Calculated properties

Cu4Mg2SiGeS8 [Pm, no. 6] | r2SCAN | E_f -0.80 eV/atom
MgHgZn2Te2Se2 [C2, no. 5] | AM05 | E_f -0.50 eV/atom
scheelite lutetium orthovanadate | DD-r2SCANH | theoretical Eg (direct) 4.820 eV; vs lab value: LuVO4 (I41/amd): band gap = 3.8 eV (single crystal)
SrCa2AgN [P4/mmm] | PET-OMAD-S (machine-learned potential) | wavenumber of the lowest-lying optical phonon at the Brillouin zone centre (negative if imaginary) 61.68 cm⁻¹
WC-type osmium monoboride | r2SCAN | average volume per atom 10.4 Å³/atom
InGa3NAs3 [Pm] | HSE06 | wavenumber of the lowest-lying optical phonon at the Brillouin zone centre (negative if imaginary) 58.37 cm⁻¹
Al3PAs2 [I-4m2, no. 119], +1.6% (110) biaxial strain, out-of-plane dimension fixed | GFN1-xTB (tight binding) | wavenumber of the lowest-lying optical phonon at the Brillouin zone centre (negative if imaginary) 66.27 cm⁻¹
CdGaSbS [R3m, no. 160] | MS-PBEl | average volume per atom 27.7 Å³/atom
Lu2HfN3 [P-3m1] | optB88-vdW | electronic density of states near the Fermi level (within about 0.4 eV) 0.174 states/eV per atom
La2Pd2PBiO2 [P4mm, no. 99], external pressure of 5 GPa | PET-OMAD-S (machine-learned potential) (remark: without LO-TO splitting) | highest Γ-point phonon frequency 351 cm⁻¹
Al5P2As3 [I-4m2], at 3 GPa | r2SCAN+D4 | wavenumber of the lowest-lying optical phonon at the Brillouin zone centre (negative if imaginary) 80.31 cm⁻¹ | average high-frequency dielectric constant 7.751 | static refractive index n(0) averaged over directions 2.784
Y2Sc2AlN5 [R3m, no. 160], +2% axial strain in the [1-100] direction | r2SCAN | average volume per atom 12.2 Å³/atom
Hf2MoPt [Fm-3m, no. 225] | r2SCAN | electronic density of states near the Fermi level (within about 0.2 eV) 0.316 states/eV per atom | ⟨vF⟩ 4.270 10⁵ m/s | Hill-averaged shear modulus GH 90.24 GPa | VRH Young's modulus 234.2 GPa | single-crystal elastic constant C11 337.8 GPa | single-crystal elastic constant C12 120.1 GPa
ReSn4 [Fmmm, no. 69], keeping the MnSn4 lattice | PET-OMat-S (machine-learned potential) | max. Γ phonon freq. (computed cell) 190.1 cm⁻¹
LiCuGa2Se4 [I-42m, no. 121] | mBJ | theoretical bandgap energy 1.25 eV
Sn3Si4Ge7 [R3m, no. 160] | r2SCAN (remark: without LO-TO splitting) | highest Γ-point phonon frequency 394 cm⁻¹
Ta5V [P4/mmm], -3% uniaxial strain along [110] | PBEsol (remark: without LO-TO splitting) | highest Γ-point phonon frequency 215 cm⁻¹
CsRbTe [F-43m, no. 216] | PET-OMAD-S (machine-learned potential) | average volume per atom 53.4 Å³/atom
Ag3CuIn2 [Pm, no. 6], +2.25% shear deformation between [001] and [010] | PET-OMat-S (machine-learned potential) | strain energy Es 0.594 meV per atom | tangential stress 0.422 GPa
MgHg2Te3 [Imm2] | PBEsol | E_f -0.36 eV/atom
LuWO4 [P2/c, no. 13], (010) in-plane biaxial strain of +1.6% | PBEsol | wavenumber of the lowest-lying optical phonon at the Brillouin zone centre (negative if imaginary) 77.52 cm⁻¹
Hf2Mn [I4/mmm, no. 139] | PBEsol | Debye temperature from elastic constants 203.7 K
HfZrTi2S8 [P3m1, no. 156], -2% axial strain in the [11-20] direction | rVV10 | average volume per atom 21.0 Å³/atom
GaAl2BAs4 [P3m1, no. 156] | optB88-vdW | E_f -0.24 eV/atom
HfZrRu2Bi2 [P-4m2] | r2SCAN | E_f -0.32 eV/atom
Mg2Cd3S5 [Imm2], +2% biaxial strain in the (100) plane | HISS | theoretical bandgap energy 3.02 eV
HfAl7 [Fm-3m, no. 225] | PET-OMat-S (machine-learned potential) | aggregate compressional wave velocity VP 5.936 km/s | S-wave velocity of the polycrystalline material 3.101 km/s | Debye temperature from elastic constants 400.6 K
LiCoBr4 [I-4, no. 82] | HSE06 | average volume per atom 34.3 Å³/atom
Ta5WLi4 [Cmmm, no. 65] | LDA | average volume per atom 16.2 Å³/atom
Pt3Sn [P63/mmc, no. 194] | r2SCAN | average volume per atom 16.3 Å³/atom; vs lab value: Pt3Sn (Pm-3m): volume = 16.00 Å³/atom (diffraction)
SnTi3CGe3 [P3m1, no. 156] | AM05 | electronic density of states near the Fermi level (within about 0.2 eV) 0.734 states/eV per atom
NbW4Mo [C2/m], +1.5% uniaxial strain along [010] | vdW-DF2 | electronic density of states near the Fermi level (within about 0.2 eV) 0.439 states/eV per atom | strain energy Es 3.255 meV per atom | uniaxial normal stress (compression negative) 4.118 GPa